Computed values

Q: What does r2SCAN+rVV10 give for the copper niobium oxide Cu$_3$Nb$_2$O$_8$ in P$\bar{1}$?
A: The theoretical least direct gap is 1.10 eV.
As measured, Cu3Nb2O8 (P-1) has a band gap of 2.5 eV (film, 145 nm, 295 K, UV-vis absorption edge).

Q: What does HSE06 hybrid DFT give for 2H ε-GaSe?
A: The theoretical least direct gap is 1.85 eV and the theoretical band gap with spin-orbit coupling is 1.82 eV.
Experimentally, it has a smallest direct gap of 2.02 eV (2H epsilon layered hexagonal, 300 K, optical absorption) and a band gap of 1.99 eV (micro-photoluminescence peak at room temperature).

Task: estimate the HSE06 hybrid DFT result for CaZrN2 in R-3m.
Answer: theoretical least direct gap 2.12 eV

Task: estimate the HSE06 hybrid DFT result for the cesium indium chloride Cs$_2$InCl$_5$ in P4/mmm.
Answer: theoretical least direct gap 4.24 eV and theoretical band gap with spin-orbit coupling 4.22 eV

Q: What does HSEsol give for Na$_2$SiO$_3$ in Cmc2$_1$?
A: The theoretical least direct gap is 6.04 eV, the density is 2.69 g/cm³ and the energy above competing phases is -47 meV/atom.
In the lab, Na2SiO3 (Cmc21) shows a density of 2.614 g/cm³.

Q: What does HSE06 hybrid DFT give for the sodium chromium oxide Na$_2$Cr$_2$O$_7$ in P$\bar{1}$?
A: The theoretical least direct gap is 4.13 eV.

Q: What does HSE06 hybrid DFT give for gamma-CuI in F$\bar{4}$3m?
A: The theoretical least direct gap is 2.67 eV and the theoretical band gap with spin-orbit coupling is 2.44 eV.
Measurements on it find a band gap of 3.1 eV (zincblende) and a band gap of 3.0 eV.

Q: What does HSE06 hybrid DFT give for hexagonal La$_2$O$_2$S?
A: The theoretical least direct gap is 4.42 eV and the theoretical band gap with spin-orbit coupling is 4.06 eV.

Q: What does r2SCAN+rVV10 give for Hf$_3$PSe$_3$ in I4$_1$32?
A: The theoretical least direct gap is 0.36 eV.

Task: estimate the HSE06 hybrid DFT result for the copper cadmium aluminum sulfide CuCdAlS$_3$ in Cm.
Answer: theoretical least direct gap 1.93 eV and theoretical band gap with spin-orbit coupling 1.93 eV

Task: estimate the HSE06 hybrid DFT result for Ba3ScBi3 in Cmce.
Answer: theoretical least direct gap 1.24 eV and theoretical band gap with spin-orbit coupling 0.92 eV

Task: estimate the HSE06 hybrid DFT result for the scandium niobium oxide Sc$_{11}$Nb$_3$O$_{24}$ in P1.
Answer: theoretical least direct gap 4.84 eV and theoretical band gap with spin-orbit coupling 4.79 eV

Task: estimate the HSE06 hybrid DFT result for iridarsenite (IrAs$_2$).
Answer: theoretical least direct gap 1.61 eV and theoretical band gap with spin-orbit coupling 1.34 eV
In the lab, it shows an optical gap of 1.0 eV (300 K, direct, approximate).

Task: estimate the HSE06 hybrid DFT result for ZnGaAsS in R3m.
Answer: theoretical least direct gap 1.92 eV and theoretical band gap with spin-orbit coupling 1.80 eV

Q: What does HSE06 hybrid DFT give for PrSbO$_4$ in P2$_1$/c (remark: 4f levels left out)?
A: The theoretical least direct gap is 4.11 eV and the theoretical band gap with spin-orbit coupling is 4.08 eV.

Q: What does HSE06 hybrid DFT give for Mg2InSbN4 in Pmn21?
A: The theoretical least direct gap is 2.24 eV and the theoretical band gap with spin-orbit coupling is 2.24 eV.